{"formula": "cubic Ag3TaTe4", "sg": "P-43m", "xc": "r2SCAN+rVV10", "shear modulus [GPa]": 11, "Young's modulus [GPa]": 27}
{"formula": "NdZn2Si2", "sg": "I4/mmm", "xc": "r2SCAN with the coupling to phonons", "Sommerfeld coefficient γ in r2SCAN [mJ/(mol K²)]": 5.36}
{"formula": "monoclinic K5SnP3", "sg": "P2_1/c", "case": "temperature: 300", "xc": "r2SCAN+rVV10", "lattice thermal conductivity along c at 300 K by the Boltzmann equation in r2SCAN [W/(m K)]": 0.64}
{"formula": "cubic InI", "sg": "Fm-3m", "experimental value": "InI (Cmcm): volume 37.35 Å³/atom (diffraction)", "xc": "r2SCAN+rVV10", "volume [Å³ per atom]": 40.7}
{"formula": "BeCN2", "sg": "Pna21", "xc": "DFT-r2SCAN", "energy of formation [eV per atom]": -0.47}
{"formula": "hexagonal MgAu2O3", "sg": "P6_322", "case": "(21-30) slab", "xc": "DFT-r2SCAN", "surface energy [J/m²]": 0.94}
{"formula": "orthorhombic GdMnNi2Cu2", "sg": "Cmmm", "case": "(2 2 1) slab", "xc": "DFT-r2SCAN", "surface energy [J/m²]": 1.71}
{"formula": "MgZnSi2P4", "sg": "P21", "xc": "r2SCAN+rVV10", "energy of formation [eV per atom]": -0.44}